Relaxed structures from a DFT study of Ir on Si's site in ZrSiO4 (I41/amd)

They can include metastable forms and reference structures, such as a clean host or a free molecule. Learned potentials proposed many of the starting structures, and made any amorphous part.

A periodic cell (IrO64Si15Zr16, charge +2, atomic moments summing to 0.9 μB), relaxed in r2SCAN with forces of up to 0.11 eV/Å left:
96
Lattice="6.6226 -6.6226 5.988 6.6226 6.6226 5.988 -6.6226 -6.6226 5.988" pbc="T T T"
O -1.169 -1.595 2.632
O 1.248 -1.613 2.664
Si 0.027 -1.632 3.737
Zr 3.478 1.655 3.758
O 3.349 -2.877 4.163
O 3.369 -0.427 4.164
O 0.024 -2.86 4.797
O -0.028 -0.4 4.806
Zr 0.031 -4.967 5.227
Si 3.345 -1.653 5.231
O 4.574 -5.015 5.64
O -2.066 -4.957 5.664
O 2.124 -4.978 5.668
O -4.518 -4.918 5.652
O 2.138 1.66 5.685
O 4.589 1.655 5.674
O 2.116 -1.638 6.294
O 4.567 -1.645 6.305
Si -3.293 -4.965 6.725
Si 3.357 -4.969 6.723
Zr 0.024 -1.677 6.721
Zr 6.651 -1.554 6.71
Si 3.363 1.656 6.749
Zr 6.657 4.859 6.708
O 6.82 -6.215 6.965
O 6.459 -3.725 6.969
O 0.028 -6.184 7.134
O 0.031 -3.749 7.137
O 6.657 0.45 7.166
O 6.657 2.856 7.165
O -3.295 -6.186 7.799
O 3.408 -6.166 7.829
O -3.332 -3.768 7.831
O 3.36 -3.749 7.797
O 3.363 0.437 7.815
O 3.371 2.88 7.811
Zr -3.275 -8.283 8.226
Zr 3.346 -8.275 8.225
Si 0.034 -4.968 8.193
Zr 3.337 -1.652 8.226
Ir 6.659 -4.971 8.261
Si 6.655 1.654 8.252
O -1.184 -8.257 8.635
O 1.256 -8.243 8.644
O -1.193 -1.686 8.643
O 1.247 -1.679 8.634
O 7.854 -1.73 8.62
O 5.438 -1.692 8.654
O -1.16 -4.967 9.289
O 1.231 -4.973 9.285
O 5.437 1.654 9.312
O 7.871 1.656 9.314
O 7.958 -5.189 9.455
O 5.361 -4.728 9.454
Si 0.032 -8.257 9.706
Zr 3.217 -4.966 9.743
Si 0.031 -1.678 9.705
Si 6.659 -1.68 9.727
Zr 9.944 1.648 9.733
Zr 3.363 1.663 9.734
O 3.354 -9.482 10.134
O 3.318 -2.883 10.15
O 9.949 -0.452 10.133
O 3.347 -7.04 10.16
O 9.966 -2.894 10.16
O 3.333 -0.433 10.154
O 0.033 -9.482 10.768
O 0.027 -7.036 10.786
O 0.037 -2.902 10.782
O 6.71 -2.907 10.803
O 0.032 -0.456 10.769
O 6.665 -0.45 10.784
Zr 0.03 -11.591 11.076
Si 3.34 -8.274 11.22
Zr 0.034 -4.969 11.226
Si 3.341 -1.658 11.22
Si 9.969 -1.659 11.219
Zr 6.656 -4.966 11.387
O 2.102 -4.966 11.658
O 4.551 -4.97 11.672
O 2.107 -8.282 12.28
O 4.55 -8.288 12.304
O 2.119 -1.669 12.294
O 4.569 -1.672 12.282
O 11.202 -1.654 12.279
O 8.76 -1.647 12.306
Si 3.326 -4.968 12.735
Zr 6.662 -1.633 12.709
O 6.654 -6.19 13.164
O 6.659 -3.744 13.167
O 3.314 -6.192 13.796
O 3.323 -3.75 13.803
Zr 3.34 -8.282 14.213
Si 6.656 -4.968 14.222
O 5.428 -4.973 15.268
O 7.882 -4.966 15.271

A periodic cell (IrO64Si15Zr16, charge -4, atomic moments summing to 0.9 μB), relaxed in r2SCAN with forces of up to 0.15 eV/Å left:
96
Lattice="6.6226 -6.6226 5.988 6.6226 6.6226 5.988 -6.6226 -6.6226 5.988" pbc="T T T"
O -1.236 -1.653 2.677
O 1.224 -1.665 2.68
Si -0.006 -1.659 3.728
Zr 3.167 1.657 3.743
O 3.336 -2.86 4.162
O 3.3 -0.436 4.166
O 0.012 -2.886 4.801
O -0.007 -0.472 4.824
Si 3.292 -1.648 5.235
Zr 0.167 -4.959 5.279
O -4.355 -5.182 5.537
O 4.556 -5.208 5.456
O -1.972 -4.971 5.698
O 2.251 -4.891 5.711
O 4.531 1.653 5.676
O 2.09 1.673 5.757
O 2.059 -1.622 6.282
O 4.476 -1.644 6.334
Si -3.25 -4.997 6.709
O 7.429 -3.68 6.728
Zr 6.591 -1.849 6.747
Zr -0.005 -1.646 6.723
Zr 6.623 5.066 6.699
Si 3.689 -4.878 6.835
Si 3.337 1.677 6.764
O 6.711 -6.257 7.015
O 0.066 -6.183 7.164
O 0.036 -3.742 7.179
O 6.649 0.415 7.165
O 6.629 2.871 7.175
O -3.314 -6.197 7.803
O 3.328 -6.183 7.81
O -3.281 -3.747 7.752
O 3.339 0.45 7.822
O 3.382 2.908 7.819
Ir 5.992 -4.362 7.869
O 3.084 -3.692 7.851
Zr -3.33 -8.268 8.231
Zr 3.307 -8.227 8.232
Si -0.012 -4.97 8.249
Zr 3.295 -1.669 8.234
Si 6.65 1.636 8.225
O -1.238 -8.208 8.596
O -1.24 -1.682 8.633
O 1.205 -1.671 8.627
O 1.202 -8.288 8.665
O 7.832 -1.69 8.672
O 5.363 -1.533 8.706
O -1.253 -4.977 9.277
O 1.174 -5.007 9.346
O 5.45 1.64 9.321
O 7.87 1.652 9.319
O 5.221 -5.11 9.51
O 7.86 -4.925 9.464
Si -0.053 -8.261 9.707
Si -0.013 -1.703 9.696
Si 6.609 -1.64 9.728
Zr 3.377 1.639 9.725
Zr 3.267 -4.969 9.795
Zr 9.975 1.635 9.759
O 3.268 -7.08 10.148
O 3.325 -0.467 10.119
O 9.862 -0.482 10.114
O 3.298 -9.51 10.188
O 3.303 -2.88 10.185
O 9.939 -2.886 10.155
O -0.196 -9.511 10.693
O 0.038 -0.47 10.712
O -0.038 -7.06 10.78
O -0.013 -2.912 10.768
O 6.555 -2.837 10.816
O 6.691 -0.424 10.811
Zr 6.633 -4.976 11.123
Si 3.297 -8.274 11.233
Zr -0.035 -5.002 11.248
Si 9.92 -1.662 11.216
Si 3.312 -1.647 11.223
Zr 0.074 -11.615 11.266
O 2.074 -4.969 11.689
O 4.523 -4.977 11.747
O 4.538 -8.271 12.279
O 2.108 -8.166 12.308
O 2.106 -1.67 12.296
O 8.711 -1.68 12.299
O 4.534 -1.615 12.282
O 11.142 -1.632 12.274
Zr 6.621 -1.661 12.716
Si 3.291 -4.967 12.766
O 6.661 -6.2 13.134
O 6.637 -3.723 13.135
O 3.283 -6.193 13.823
O 3.285 -3.724 13.804
Zr 3.277 -8.296 14.203
Si 6.658 -4.96 14.188
O 5.405 -4.986 15.193
O 7.899 -4.931 15.232

A periodic cell (IrO64Si15Zr16, charge -4, atomic moments summing to 0.9 μB), relaxed in r2SCAN with forces of up to 0.20 eV/Å left:
96
Lattice="6.6226 -6.6226 5.988 6.6226 6.6226 5.988 -6.6226 -6.6226 5.988" pbc="T T T"
O -1.21 -1.654 2.675
O 1.25 -1.686 2.694
Si 0.012 -1.701 3.738
Zr 3.307 1.638 3.802
O 3.287 -0.462 4.13
O 3.362 -2.9 4.224
O -0.01 -2.941 4.785
O 0.003 -0.51 4.84
Zr -0.011 -5.108 5.196
Si 3.302 -1.637 5.241
O 4.403 -5.235 5.576
O -4.497 -4.961 5.64
O -2.085 -4.997 5.677
O 2.04 -4.99 5.672
O 4.541 1.655 5.681
O 2.106 1.594 5.784
O 2.067 -1.675 6.287
O 4.476 -1.406 6.304
Si -3.318 -4.979 6.746
Si 3.287 -4.997 6.728
O 5.629 -3.555 6.743
Zr 6.597 -1.759 6.737
Zr 0.001 -1.703 6.73
Zr 6.639 5.086 6.709
Si 3.348 1.644 6.784
O 6.671 -6.238 7.037
O -0.005 -3.777 7.149
O 6.597 0.447 7.106
O -0.007 -6.214 7.155
O 6.629 2.879 7.173
O -3.308 -6.207 7.799
O 3.31 -6.2 7.818
O -3.281 -3.754 7.809
O 3.23 -3.754 7.774
O 3.363 2.886 7.823
O 3.323 0.445 7.87
Ir 6.912 -4.086 8.145
Zr -3.298 -8.283 8.242
Zr 3.341 -8.273 8.224
Si 0.017 -4.985 8.23
Zr 3.341 -1.655 8.219
Si 6.615 1.632 8.204
O 1.258 -8.249 8.607
O -1.22 -1.711 8.636
O 1.228 -1.685 8.639
O -1.201 -8.305 8.663
O 5.343 -1.531 8.691
O 7.927 -1.333 8.665
O -1.209 -4.975 9.29
O 1.235 -4.978 9.291
O 5.402 1.61 9.298
O 7.837 1.615 9.287
O 5.361 -4.969 9.444
O 7.967 -4.988 9.554
Si 6.686 -1.935 9.57
Si 0.056 -8.268 9.7
Zr 3.419 -4.969 9.735
Si 0.003 -1.679 9.706
Zr 3.281 1.644 9.749
Zr 9.937 1.616 9.737
O 9.964 -0.473 10.12
O 3.335 -9.501 10.15
O 3.321 -7.072 10.159
O 3.334 -2.872 10.152
O 9.923 -2.887 10.164
O 3.28 -0.438 10.18
O 0.184 -9.488 10.735
O 0.027 -7.025 10.727
O -0.018 -0.439 10.723
O 0.014 -2.892 10.778
O 6.632 -0.562 10.775
O 6.648 -2.912 10.902
Si 3.32 -8.288 11.224
Zr 0.025 -4.977 11.225
Zr 6.63 -5.025 11.2
Si 3.321 -1.665 11.227
Si 9.955 -1.66 11.215
Zr -0.065 -11.565 11.42
O 2.101 -4.964 11.668
O 4.539 -4.961 11.727
O 2.12 -8.277 12.298
O 4.544 -8.292 12.285
O 2.113 -1.685 12.302
O 4.53 -1.669 12.309
O 11.164 -1.67 12.289
O 8.748 -1.649 12.291
Si 3.303 -4.958 12.747
Zr 6.642 -1.686 12.675
O 6.597 -6.228 13.184
O 6.64 -3.764 13.177
O 3.339 -6.183 13.802
O 3.281 -3.741 13.818
Zr 3.289 -8.279 14.204
Si 6.623 -4.986 14.246
O 7.871 -4.99 15.269
O 5.379 -4.936 15.283

A periodic cell (IrO64Si15Zr16, charge +3, atomic moments summing to 1.8 μB), relaxed in r2SCAN with forces of up to 0.14 eV/Å left:
96
Lattice="6.6226 -6.6226 5.988 6.6226 6.6226 5.988 -6.6226 -6.6226 5.988" pbc="T T T"
O -1.209 -1.609 2.656
O 1.209 -1.607 2.656
Si 0 -1.639 3.745
Zr 3.462 1.655 3.761
O 3.317 -2.873 4.167
O 3.321 -0.423 4.174
O 0.001 -2.861 4.807
O -0.001 -0.391 4.799
Zr 0 -4.968 5.24
Si 3.315 -1.653 5.24
O -4.581 -4.968 5.687
O -2.108 -4.966 5.672
O 2.107 -4.968 5.672
O 4.579 -4.968 5.684
O 2.105 1.655 5.682
O 4.558 1.656 5.678
O 2.095 -1.651 6.313
O 4.545 -1.648 6.306
Si -3.329 -4.968 6.736
Si 3.329 -4.968 6.736
Zr 0 -1.682 6.731
Zr 6.623 -1.503 6.718
Zr 6.623 4.819 6.72
Si 3.33 1.655 6.75
O 6.619 -6.249 7.015
O 6.62 -3.676 7.011
O 0 -6.186 7.142
O 0.001 -3.749 7.142
O 6.623 0.466 7.173
O 6.624 2.85 7.176
O -3.355 -6.177 7.824
O 3.356 -6.177 7.824
O -3.36 -3.759 7.826
O 3.359 -3.76 7.825
O 3.334 0.436 7.817
O 3.335 2.874 7.818
Zr -3.307 -8.283 8.234
Zr 3.308 -8.283 8.234
Si 0.001 -4.967 8.197
Ir 6.626 -4.959 8.233
Zr 3.308 -1.652 8.234
Si 6.623 1.657 8.271
O -1.219 -8.255 8.65
O 1.219 -8.255 8.65
O 5.414 -1.701 8.643
O 7.832 -1.701 8.642
O -1.219 -1.679 8.651
O 1.219 -1.678 8.651
O -1.192 -4.967 9.293
O 1.193 -4.967 9.293
O 5.405 1.655 9.326
O 7.841 1.654 9.326
O 5.338 -4.978 9.452
O 7.91 -4.985 9.454
Si 0 -8.259 9.717
Zr 3.163 -4.967 9.748
Si 0 -1.674 9.718
Si 6.623 -1.674 9.731
Zr 3.337 1.655 9.738
Zr 9.908 1.655 9.738
O 3.306 -9.496 10.155
O 3.304 -7.045 10.162
O 3.304 -2.889 10.161
O 9.941 -2.889 10.161
O 3.307 -0.439 10.155
O 9.94 -0.439 10.155
O -0.001 -9.485 10.784
O 0 -7.031 10.79
O 0 -2.901 10.791
O 6.624 -2.928 10.777
O 6.623 -0.455 10.797
O 0 -0.449 10.788
Zr 0 -11.589 11.051
Si 3.308 -8.275 11.228
Zr 0.001 -4.965 11.228
Si 3.308 -1.66 11.228
Si 9.938 -1.66 11.228
Zr 6.623 -4.97 11.405
O 2.066 -4.966 11.665
O 4.519 -4.967 11.669
O 2.078 -8.271 12.294
O 4.529 -8.275 12.301
O 2.079 -1.664 12.294
O 4.529 -1.663 12.3
O 8.717 -1.663 12.3
O 11.168 -1.664 12.294
Si 3.294 -4.967 12.738
Zr 6.623 -1.631 12.718
O 6.623 -6.191 13.17
O 6.624 -3.743 13.169
O 3.289 -6.187 13.805
O 3.289 -3.749 13.806
Zr 3.316 -8.274 14.222
Si 6.623 -4.967 14.222
O 5.398 -4.967 15.274
O 7.848 -4.967 15.275

A periodic cell (IrO64Si15Zr16, charge +2, atomic moments summing to 0.9 μB), relaxed in r2SCAN with forces of up to 0.11 eV/Å left:
96
Lattice="6.6226 -6.6226 5.988 6.6226 6.6226 5.988 -6.6226 -6.6226 5.988" pbc="T T T"
O -1.209 -1.606 2.657
O 1.209 -1.605 2.657
Si 0 -1.637 3.746
Zr 3.434 1.655 3.764
O 3.313 -2.87 4.165
O 3.322 -0.424 4.174
O 0 -2.868 4.803
O -0.001 -0.413 4.821
Zr 0 -4.968 5.24
Si 3.315 -1.653 5.24
O -4.556 -4.968 5.661
O -2.1 -4.966 5.676
O 2.1 -4.968 5.676
O 4.556 -4.968 5.66
O 2.11 1.656 5.698
O 4.558 1.656 5.679
O 2.097 -1.655 6.314
O 4.543 -1.648 6.306
Si -3.329 -4.968 6.734
Si 3.329 -4.968 6.734
Zr 0.001 -1.677 6.726
Zr 6.623 -1.535 6.716
Zr 6.623 4.848 6.717
Si 3.335 1.655 6.758
O 6.623 -6.236 6.967
O 6.62 -3.694 6.966
O 0 -6.185 7.143
O 0.001 -3.75 7.143
O 6.623 0.458 7.174
O 6.624 2.856 7.176
O -3.357 -6.177 7.822
O 3.359 -6.177 7.822
O -3.361 -3.759 7.824
O 3.36 -3.759 7.823
O 3.341 0.434 7.822
O 3.342 2.876 7.823
Zr -3.31 -8.28 8.234
Zr 3.311 -8.28 8.233
Si 0.001 -4.968 8.201
Ir 6.624 -4.964 8.237
Zr 3.311 -1.656 8.234
Si 6.623 1.656 8.265
O -1.221 -8.249 8.645
O 1.221 -8.248 8.645
O -1.22 -1.686 8.645
O 1.221 -1.685 8.646
O 5.414 -1.704 8.645
O 7.832 -1.704 8.644
O -1.198 -4.967 9.292
O 1.199 -4.967 9.292
O 5.405 1.655 9.324
O 7.84 1.655 9.324
O 5.348 -4.972 9.5
O 7.899 -4.979 9.501
Si 0 -8.255 9.71
Si 0 -1.679 9.711
Si 6.623 -1.675 9.733
Zr 3.332 1.655 9.742
Zr 9.914 1.655 9.742
Zr 3.19 -4.967 9.751
O 3.31 -9.493 10.153
O 3.303 -7.047 10.162
O 3.302 -2.888 10.161
O 9.943 -2.888 10.162
O 3.311 -0.442 10.153
O 9.935 -0.442 10.153
O 0 -9.48 10.769
O 0 -7.032 10.789
O 0 -2.902 10.789
O 6.624 -2.903 10.804
O 0 -0.454 10.771
O 6.623 -0.447 10.792
Zr 0 -11.589 11.072
Si 3.308 -8.275 11.228
Zr 0 -4.966 11.228
Si 3.308 -1.66 11.228
Si 9.938 -1.66 11.228
Zr 6.623 -4.969 11.385
O 2.065 -4.967 11.667
O 4.513 -4.967 11.686
O 2.08 -8.27 12.294
O 4.526 -8.279 12.303
O 2.08 -1.665 12.294
O 4.527 -1.659 12.302
O 8.72 -1.658 12.302
O 11.166 -1.665 12.294
Si 3.288 -4.967 12.745
Zr 6.623 -1.636 12.714
O 6.623 -6.194 13.173
O 6.624 -3.74 13.172
O 3.282 -6.189 13.81
O 3.282 -3.747 13.811
Zr 3.312 -8.278 14.222
Si 6.623 -4.967 14.222
O 5.396 -4.967 15.271
O 7.85 -4.967 15.272

A periodic cell (IrO168Si41Zr42, charge +2, atomic moments summing to 0.9 μB), relaxed in r2SCAN with forces of up to 0.13 eV/Å left:
252
Lattice="-13.2452 0 5.988 -6.6226 -13.2452 0 3.3113 3.3113 14.9701" pbc="T T T"
O -4.545 -8.269 0.318
Si -3.309 -4.967 0.747
O -6.622 -12.854 0.978
O -6.64 -10.321 0.973
O -9.89 -12.796 1.833
O -3.322 -6.188 1.819
O -3.297 -3.746 1.821
Zr -3.312 -1.66 2.248
Ir -6.627 -11.586 2.254
Si -6.621 -4.916 2.256
O -7.833 -8.325 2.658
O -5.417 -8.326 2.657
O -5.396 -1.635 2.678
O -1.206 -1.608 2.662
O -12.077 -11.589 3.316
O -7.84 -4.95 3.321
O -5.399 -4.946 3.318
O -7.903 -11.583 3.514
Zr -9.933 -4.966 3.744
Zr -3.31 -4.965 3.746
Si -6.621 -1.648 3.747
Zr -10.079 -11.589 3.764
Si -6.625 -8.297 3.75
O -9.945 -9.511 4.172
O -9.925 -7.07 4.159
O -3.328 -7.068 4.155
O -9.928 -2.875 4.17
O -3.297 -2.862 4.16
O -3.318 -0.421 4.174
O -13.256 -9.521 4.813
O -6.623 -9.529 4.822
O -13.249 -7.088 4.811
O -6.624 -7.068 4.806
O -6.621 -2.869 4.817
O -6.628 -0.428 4.819
O 0 -0.407 4.826
Si -9.934 -8.283 5.241
Zr -13.245 -5.021 5.223
Zr -6.624 -4.963 5.237
Si -9.935 -1.654 5.239
Si -3.306 -1.65 5.243
Zr -13.296 -11.598 5.261
Zr -6.621 -11.591 5.424
O -17.821 -11.588 5.654
O -15.369 -11.592 5.678
O -11.185 -11.589 5.675
O -8.735 -11.586 5.689
O -11.159 -4.978 5.663
O -8.717 -4.969 5.663
O -4.532 -4.959 5.656
O -2.093 -4.96 5.654
O -15.349 -8.299 6.317
O -11.156 -8.282 6.309
O -8.711 -8.288 6.308
O -4.54 -8.289 6.303
O -11.162 -1.666 6.309
O -4.529 -1.654 6.309
O -8.721 -1.641 6.319
O -2.083 -1.643 6.311
Si -16.598 -11.591 6.733
Zr -13.245 -8.3 6.735
Zr -6.627 -8.254 6.747
Si -9.937 -4.971 6.735
Si -3.312 -4.96 6.729
Zr -13.239 -1.798 6.721
Zr -6.617 -1.662 6.739
Si -9.96 -11.586 6.753
O -13.244 -10.381 7.164
O -6.619 -10.372 7.21
O -13.25 -6.222 7.158
O -6.625 -6.18 7.154
O -13.243 -3.797 7.17
O -6.629 -3.746 7.155
O -6.62 0.431 7.165
O 0.006 0.439 7.211
O -16.617 -10.383 7.822
O -9.945 -10.366 7.817
O -9.934 -6.188 7.809
O -3.314 -6.182 7.793
O -9.947 -3.746 7.804
O -3.31 -3.74 7.803
O -9.991 0.445 7.822
O -3.322 0.438 7.815
Si -13.201 -11.598 8.233
Zr -16.555 -8.273 8.231
Zr -9.938 -8.276 8.237
Zr -3.312 -8.276 8.208
Si -13.245 -5.02 8.244
Si -6.626 -4.962 8.231
Zr -9.926 -1.664 8.236
Zr -3.309 -1.649 8.236
Si 0.012 1.656 8.292
O -12.035 -1.609 8.648
O -14.471 -8.3 8.66
O -12.031 -8.289 8.656
O -7.843 -8.273 8.654
O -5.408 -8.272 8.652
O -5.404 -1.654 8.654
O -1.213 -1.657 8.658
O -7.843 -1.647 8.66
O -14.423 -11.593 9.303
O -11.998 -11.591 9.313
O -14.468 -4.99 9.304
O -12.025 -4.988 9.307
O -7.846 -4.962 9.301
O -5.406 -4.963 9.299
O -1.213 1.656 9.337
O 1.239 1.656 9.334
O -18.594 -11.603 9.5
Zr -9.915 -11.583 9.741
Si -13.247 -8.29 9.731
Si -6.625 -8.276 9.729
Zr -9.932 -4.968 9.732
Zr -3.312 -4.953 9.715
Si -6.619 -1.65 9.732
Si 0.004 -1.656 9.735
Si -13.243 -1.638 9.742
Zr -16.415 -11.593 9.756
O -3.316 -7.049 10.119
O -9.945 -2.866 10.148
O -3.311 -2.864 10.15
O -16.551 -9.512 10.156
O -9.931 -9.493 10.158
O -9.939 -7.055 10.154
O -9.922 -0.426 10.161
O -3.304 -0.425 10.154
O -13.244 -9.509 10.805
O -6.626 -9.495 10.805
O -13.25 -7.066 10.799
O -6.63 -7.057 10.802
O -13.243 -2.868 10.795
O -6.622 -2.869 10.803
O -6.617 -0.428 10.802
O 0.008 -0.436 10.808
Si -16.562 -8.282 11.222
Si -9.94 -8.272 11.227
Si -3.322 -8.276 11.162
Zr -13.244 -4.975 11.225
Zr -6.622 -4.961 11.222
Si -9.933 -1.654 11.231
Si -3.307 -1.645 11.223
Zr 0.016 1.654 11.25
Zr -6.572 1.654 11.25
O -11.153 -4.962 11.65
O -8.713 -4.963 11.647
O -4.533 -4.943 11.639
O -2.091 -4.945 11.639
O -17.751 -11.596 11.678
O -15.303 -11.596 11.659
O 2.104 1.634 11.656
O -4.506 1.667 11.659
O -2.072 1.671 11.664
O -4.537 -8.277 12.247
O -15.341 -8.277 12.289
O -11.156 -8.274 12.303
O -8.721 -8.27 12.303
O -8.712 -1.657 12.299
O -11.156 -1.646 12.299
O -4.525 -1.636 12.299
O -2.089 -1.641 12.299
Zr -13.248 -8.28 12.723
Zr -6.651 -8.275 12.712
Si -9.932 -4.963 12.72
Si -3.312 -4.933 12.703
Zr -13.242 -1.681 12.738
Zr -6.62 -1.657 12.724
Zr 0.003 -1.658 12.723
Si -9.9 1.65 12.739
Si -3.288 1.68 12.731
O -13.245 -6.187 13.14
O -6.612 -6.191 13.149
O -13.244 -3.753 13.143
O -6.62 -3.747 13.148
O -13.226 -10.372 13.153
O -6.603 -10.363 13.158
O -6.599 0.437 13.152
O 0.008 0.437 13.159
O -16.533 -10.372 13.796
O -9.92 -10.351 13.804
O -9.929 -6.182 13.794
O -3.314 -6.162 13.764
O -9.93 -3.746 13.794
O -3.31 -3.715 13.787
O -9.908 0.43 13.806
O -3.296 0.461 13.801
Zr -3.325 -8.277 14.038
Zr -9.942 -8.266 14.221
Si -13.245 -4.973 14.218
Si -6.619 -4.968 14.217
Zr -9.926 -1.661 14.223
Zr -3.307 -1.604 14.204
Si -6.606 1.655 14.227
Si 0.012 1.659 14.227
O -14.469 -8.279 14.636
O -12.029 -8.274 14.645
O -5.381 -8.279 14.636
O -12.022 -1.662 14.647
O -7.832 -1.66 14.646
O -5.39 -1.652 14.648
O -1.22 -1.649 14.648
O -7.838 -8.275 14.654
O -14.465 -4.966 15.287
O -12.026 -4.968 15.29
O -7.832 -4.978 15.299
O -5.391 -4.958 15.287
O 1.239 1.645 15.295
O -7.827 1.651 15.296
O -5.389 1.658 15.3
O -1.202 1.673 15.306
Si -13.253 -8.279 15.711
Si -6.61 -8.278 15.71
Zr -9.937 -4.967 15.709
Zr -3.314 -4.825 15.695
Si -6.613 -1.655 15.718
Zr -9.914 1.643 15.72
Zr -3.304 1.68 15.722
O -16.559 -9.506 16.113
O -9.952 -9.489 16.146
O -9.953 -7.053 16.144
O -9.927 -2.887 16.14
O -9.927 -0.448 16.145
O -3.305 -0.401 16.145
O -3.309 -2.827 16.151
O -13.25 -9.497 16.788
O -13.254 -7.061 16.788
O -6.579 -7.07 16.803
O -13.244 -2.875 16.794
O -6.605 -2.879 16.789
O -6.618 -0.44 16.795
Si -9.984 -8.271 17.207
Zr -13.249 -4.965 17.208
Zr -6.629 -4.961 17.213
Si -9.93 -1.669 17.213
Zr -6.613 1.652 17.214
O -11.157 -4.98 17.635
O -8.713 -4.989 17.64
O -8.702 1.633 17.635
O -4.526 1.666 17.645
O -15.352 -8.277 18.235
O -11.185 -8.277 18.295
O -11.147 -1.675 18.289
O -8.711 -1.68 18.287
Zr -13.255 -8.279 18.697
Si -9.94 -4.993 18.705
Si -9.921 1.622 18.704
O -13.263 -6.195 19.137
O -13.243 -3.75 19.138
O -6.635 2.881 19.14
O -9.922 0.401 19.782
O -9.925 2.852 19.762
Si -13.252 -4.972 20.205
O -12.02 -1.664 20.637

A periodic cell (IrO64Si15Zr16, charge +3, net moment 2 μB), relaxed in HSE06:
96
Lattice="6.6226 -6.6226 5.988 6.6226 6.6226 5.988 -6.6226 -6.6226 5.988" pbc="T T T"
O 0.444 0.311 1.162
O -1.203 -1.572 2.632
O 1.211 -1.719 2.664
Si -0.005 -1.651 3.738
Zr 3.329 1.656 3.73
O 3.365 -2.898 4.145
O 3.282 -0.446 4.151
O -0.019 -2.871 4.811
O -0.014 -0.409 4.796
Si 3.305 -1.676 5.224
Zr -0.002 -4.967 5.252
O -4.493 -4.967 5.593
O 2.419 -4.967 5.594
O 2.051 1.656 5.648
O 4.486 1.656 5.627
O -2.067 -4.967 5.669
O 2.084 -1.667 6.301
O 4.524 -1.688 6.309
O 5.038 -4.967 6.448
Si -3.298 -4.967 6.72
Zr -0.012 -1.669 6.725
Zr 6.609 -1.505 6.711
Si 3.275 1.656 6.718
Zr 6.609 4.817 6.712
Si 3.41 -4.967 6.859
O 0.029 -6.171 7.124
O 0.029 -3.763 7.124
O 7.068 -3.622 7.15
O 6.568 0.467 7.152
O 6.568 2.844 7.152
O -3.374 -6.17 7.808
O -3.374 -3.763 7.808
O 3.315 0.442 7.794
O 3.315 2.869 7.794
O 3.22 -6.187 7.893
O 3.221 -3.747 7.893
Ir 6.429 -4.966 8.037
Zr -3.317 -8.274 8.221
Zr 3.284 -8.284 8.236
Si -0.048 -4.967 8.201
Zr 3.284 -1.649 8.236
Si 6.586 1.656 8.247
O -1.229 -8.256 8.636
O 1.195 -8.295 8.645
O -1.228 -1.678 8.636
O 5.42 -1.741 8.619
O 1.195 -1.638 8.646
O 7.834 -1.592 8.652
O -1.276 -4.967 9.261
O 1.11 -4.967 9.334
O 5.263 -4.97 9.327
O 7.705 -4.966 9.346
O 5.399 1.656 9.331
O 7.805 1.656 9.314
Zr 9.848 1.656 9.6
Si -0.022 -8.282 9.715
Si -0.022 -1.652 9.715
Si 6.617 -1.661 9.726
Zr 3.351 1.656 9.688
Zr 3.096 -4.967 9.775
O 3.313 -9.499 10.133
O 9.905 -2.865 10.139
O 3.314 -0.435 10.132
O 9.988 -0.413 10.133
O 3.28 -7.059 10.164
O 3.28 -2.874 10.164
O -0.021 -9.504 10.8
O -0.034 -7.052 10.79
O -0.034 -2.881 10.79
O 6.608 -2.903 10.784
O -0.021 -0.43 10.8
O 6.603 -0.44 10.798
Zr 0.145 -11.589 11.033
Si 3.298 -8.286 11.222
Zr -0.081 -4.967 11.199
Si 3.298 -1.647 11.222
Si 9.927 -1.635 11.212
Zr 6.58 -4.967 11.339
O 4.466 -4.967 11.61
O 2.006 -4.967 11.658
O 2.069 -8.271 12.288
O 4.511 -8.298 12.303
O 2.069 -1.661 12.288
O 4.511 -1.636 12.303
O 8.707 -1.644 12.289
O 11.147 -1.623 12.297
Si 3.261 -4.967 12.688
Zr 6.611 -1.642 12.713
O 6.541 -6.181 13.151
O 6.541 -3.752 13.151
O 3.27 -6.179 13.765
O 3.27 -3.755 13.765
Zr 3.306 -8.282 14.209
Si 6.551 -4.967 14.213
O 7.825 -4.967 15.223
O 5.382 -4.967 15.362
